r2SCAN+U+rVV10 gives GaSnF7 (C2221) an atomic volume of 11.9 Å³/atom.
DFT (r2SCAN) gives TaNb3N6 (Pmc21) an atomic volume of 10.0 Å³/atom.
DFT (r2SCAN) predicts that HfSi3 (Cmcm) has an atomic volume of 17.1 Å³/atom.
DFT (r2SCAN) gives PdZnP2 (Pca21) an atomic volume of 16.4 Å³/atom.
DFT (r2SCAN) predicts that CaZnSn2 (Cmcm) has an atomic volume of 25.7 Å³/atom.
r2SCAN+U+rVV10 gives CoSnF7 (P21/c) an atomic volume of 12.4 Å³/atom.
DFT (r2SCAN) gives Sr2ZnGeS5 (P21/c) an atomic volume of 24.1 Å³/atom.
DFT (r2SCAN) gives Fe2TiSi (Pnma) an atomic volume of 13.2 Å³/atom.
r2SCAN+rVV10 predicts that Cu2HfRuS5 (I-4) has an atomic volume of 17.7 Å³/atom.
As measured, Rb2CrCl5·H2O (Pnma) has a volume of 21.94 Å³/atom (295 K, diffraction). r2SCAN+U predicts that Rb2CrCl5·H2O (Pnma) has an atomic volume of 22.4 Å³/atom.
DFT (r2SCAN) predicts that Co3GaC (Pm-3m) has an atomic volume of 10.4 Å³/atom.
DFT (r2SCAN) predicts that ThFe2GeC (P63/mmc) has an atomic volume of 16.2 Å³/atom.
DFT (r2SCAN) predicts that Li2SrCr2Se5 (P1) has an atomic volume of 21.7 Å³/atom.
DFT (r2SCAN) gives CaSi2Sb (P21) an atomic volume of 26.1 Å³/atom.
DFT (r2SCAN) predicts that WCo4Pd5 (Cmmm) has an atomic volume of 13.4 Å³/atom.
DFT (r2SCAN) gives Ba3Zn3N4 (P-1) an atomic volume of 23.4 Å³/atom.